Experimentally, BP (F-43m) has an electronic permittivity of 8.2 (zinc-blende) and a refractive index of 3.32 (at 488 nm, 298 K, Brewster angle). With PBE, we obtain for zinc-blende BP (F-43m) a mean electronic relative permittivity of 9.149, a long-wavelength refractive index (mean over directions) of 3.025 and a birefringence (extraordinary less ordinary index) of 0.000. Experiment gives CaO (Fm-3m) an electronic permittivity of 3.33 (rocksalt). With r2SCAN+D3(BJ)-ATM, we obtain for lime (CaO) a mean electronic relative permittivity of 3.526. Calculations on defect chalcopyrite zinc indium telluride with PBEsol (remark: doubtful) yield a mean electronic relative permittivity of 11.11 and a long-wavelength refractive index (mean over directions) of 3.332. In experiments on ScN (Fm-3m), the electronic permittivity is 8.3 (film, spectroscopic ellipsometry) and the refractive index is 2.46. Calculations on layered hexagonal scandium(III) nitride with PBEsol (remark: doubtful) yield a mean electronic relative permittivity of 8.561 and a long-wavelength refractive index (mean over directions) of 2.926. Calculations on ordered Sc₀.₅Al₀.₅N (P4/mmm, no. 123) (+2% biaxial strain in (110), no Poisson relaxation) with LDA (remark: doubtful) yield a mean electronic relative permittivity of 9.723. Calculations on Al₂ScYN₄ (Pmm2, no. 25) with PBEsol (remark: doubtful) yield a mean electronic relative permittivity of 8.293 and a long-wavelength refractive index (mean over directions) of 2.880. With PBEsol, we obtain for Li₉P₂N (R3̄m, no. 166) (biaxial ε_∥ = +3%, (101̄0) plane) (remark: doubtful) a mean electronic relative permittivity of 5.739 and a long-wavelength refractive index (mean over directions) of 2.396. Experiment gives NaCl (Fm-3m) an electronic permittivity of 2.25 (table mostly at 300 K) and a refractive index of 1.49 (halite, at 10600 nm). Calculations on rock-salt NaCl with PBEsol yield a mean electronic relative permittivity of 2.569, a long-wavelength refractive index (mean over directions) of 1.603 and a birefringence (extraordinary less ordinary index) of 0.000. Calculations on ordered In₀.₅Al₀.₅N (Pmn2₁, no. 31) with PBEsol (remark: doubtful) yield a mean electronic relative permittivity of 6.273 and a long-wavelength refractive index (mean over directions) of 2.505. With PBEsol, we obtain for Al4PAs3 (Pmm2) (+3% biaxial strain in the (001) plane, other dimensions held) (remark: doubtful) a mean electronic relative permittivity of 9.638 and a long-wavelength refractive index (mean over directions) of 3.105. With PBE, we obtain for PdAgNaH₄ (P4/nmm, no. 129) (remark: doubtful) a mean electronic relative permittivity of 5.588. Calculations on Zn₂CdMgO₄ (Amm2, no. 38) with PBE (remark: doubtful) yield a mean electronic relative permittivity of 5.022 and a long-wavelength refractive index (mean over directions) of 2.241. Calculations on AlInS₃ (P6₃/mmc, no. 194) (+1% strain along the [112̄0] axis, no transverse cell relaxation) with PBEsol (remark: doubtful) yield a mean electronic relative permittivity of 7.707 and a long-wavelength refractive index (mean over directions) of 2.776. Calculations on Sr₃PCl₃ (Pm3̄m, no. 221) (using the Ca₃PCl₃ cell parameters) with PBEsol (remark: doubtful) yield a mean electronic relative permittivity of 6.079 and a long-wavelength refractive index (mean over directions) of 2.466. Calculations on AlBaSiH (P3m1, no. 156) with PBE (remark: doubtful) yield a mean electronic relative permittivity of 14.19 and a long-wavelength refractive index (mean over directions) of 3.766. Calculations on spinel trihafnium tetranitride with r2SCAN+D3(BJ) yield a mean electronic relative permittivity of 8.026, a long-wavelength refractive index (mean over directions) of 2.833 and a birefringence (extraordinary less ordinary index) of 0.000.